Within DD-r²SCANH with spin-orbit coupling, m-lithium zirconate is found to have a calculated energy band gap of 6.8 eV. Measurements on it find a smallest direct gap of 5.5 eV (powder, UV-vis diffuse reflectance). ordered Ba0.5Sr0.5BrF [P4mm] was studied in DFT-HSE06, where its calculated energy band gap equals 6.1 eV.